Computed values

[DFT-r2SCAN] Ba3Y in #225: phonon-limited resistivity at 300 K = 61.6 μΩ cm
[evGW@r2SCAN] ScAl5N6 in #115, (110) biaxial strain, ε = +0.8%: theoretical band gap = 4.54 eV
[evGW@r2SCAN] MgZnO2 in I41/amd, -1.5% biaxial strain in the (001) plane: theoretical smallest direct gap = 6.006 eV; vs lab value: MgZnO2 (alloy, P63mc): band gap 4.5 eV (film)
[PET-OMAD-S (machine-learned potential)] AgAl3 in #63 (remark: without LO-TO splitting): highest zone-center phonon frequency = 302 cm-1